1. tetragonal C8Si4Ta3W (space group I-4m2): PET-OMAD-S (machine-learned potential) C44 68.98 GPa
2. tetragonal BiPbPd (space group I4mm), +1% isotropic strain within the (001) plane: PBE+D3(BJ) length of lattice vector a 3.396 Å, lattice parameter c 12.60 Å, density ρ 11.94 g/cc, mean NN distance 2.954 Å, shortest bond length from Bi to its first coordination sphere 2.923 Å, distance from Bi to its farthest first-shell neighbor 2.923 Å
3. orthorhombic CN3Nb3V (space group Pmm2), uniaxially strained by +2% along [010]: PET-OMAD-S (machine-learned potential) volume 10.3 Å³/atom
4. trigonal As2Ga3Sb (space group P3m1): LDA (remark: without LO-TO splitting) highest phonon wavenumber at q = 0 (without LO–TO splitting) 266 cm-1
5. tetragonal AsCuSiZr (space group P4/nmm), +1% isotropic strain within the (001) plane: PET-OMAD-S (machine-learned potential) volume 15.9 Å³/atom
6. tetragonal ordered Ge0.5Si0.5O2 (space group I-4m2), lattice parameters set to SnSiO4 values: GW (G0W0 from PBE) calculated bandgap energy 3.71 eV
7. monoclinic La2MgO6Zr (space group P21/c): MACE-MPA-0 (machine-learned potential) wavenumber of the lowest-lying optical phonon at the Brillouin zone centre (negative if imaginary) 79.03 cm-1
8. monoclinic InN2Y (space group P21/m), +3% isotropic strain within the (010) plane: r²SCAN calculated bandgap energy 0.73 eV
9. tetragonal FeNi9Pt2 (space group P4/mmm), uniaxially strained by -1% along [001]: EAM (force field) strain energy 0.304 meV/atom, σ_uniaxial (tensile > 0) -0.858 GPa
10. 2H-InCuO2 (space group P63/mmc), at 3 GPa: LDA (VWN) (remark: doubtful) m_h* (harmonic average over directions) 2.804 m_e
11. monoclinic Al2Mg3N4 (space group C2/c), uniaxially strained by +3% along [001]: TPSS calculated lowest direct band-gap energy E_dir 2.537 eV
12. rhombohedral ordered InAl0.75Ga0.25Se3 (space group R3): GGA-PBE volume 23.9 Å³/atom
13. Rb5PBr2 (space group P4/mmm): PET-MAD-S 1.6+D3(BJ) (machine-learned potential) isotropic shear modulus μ (Hill approximation) 5.98 GPa, Hill-averaged Young's modulus 14.51 GPa, C11 20.51 GPa, C12 -1.27 GPa, C13 3.46 GPa, C33 25.31 GPa
14. Mg3ZnS3Se (space group Pm): r²SCAN electron band mass 0.23 m_e
15. hexagonal CoMg2 (space group P6222): LDA (remark: doubtful: it includes the strain energy of another functional's geometry) enthalpy of formation 0.07 eV atom⁻¹
16. trigonal ordered GaTe0.25Se0.625S0.125 (space group P3m1), uniaxially strained by -1% along [11-20]: HSE06@PBE calculated lowest direct band-gap energy E_dir 0.954 eV
17. cubic PdSb (space group F-43m): LAK enthalpy of formation -0.09 eV atom⁻¹
18. KSn2NF2 (space group P-6m2), at 2 GPa: GGA-PBE calculated bandgap energy 0.26 eV
19. Ta2NbSi6 (space group C222): optB86b-vdW (remark: doubtful: it includes the strain energy of another functional's geometry) enthalpy of formation -0.49 eV atom⁻¹
20. TaSe2, sheet, +1% uniaxial strain in its plane, at right angles to a shortest lattice vector: GGA-PBEsol mean density of states in a window of roughly ±0.2 eV centred on E_F 0.792 states/eV per atom, strain energy 0.849 meV/atom, 2D uniaxial stress σ (positive in tension) 0.880 N/m
21. alpha-Ti: PET-OMat-S (machine-learned potential) volume 17.3 Å³/atom; vs measured: volume 17.66 Å³/atom (diffraction)
22. orthorhombic O5PW (space group Pnma), +1% isotropic strain within the (001) plane: PET-OMAD-S (machine-learned potential) volume 14.3 Å³/atom; vs measured: unstrained O5PW (Pna21): volume 13.67 Å³/atom (diffraction)
23. tetragonal Ca3O7PTa (space group I4mm): LDA (remark: doubtful: it includes the strain energy of another functional's geometry) enthalpy of formation -3.01 eV atom⁻¹
24. trigonal B2Cl8Mg (space group P-3m1): optB88-vdW (remark: doubtful) m_h* (harmonic average over directions) 3.211 m_e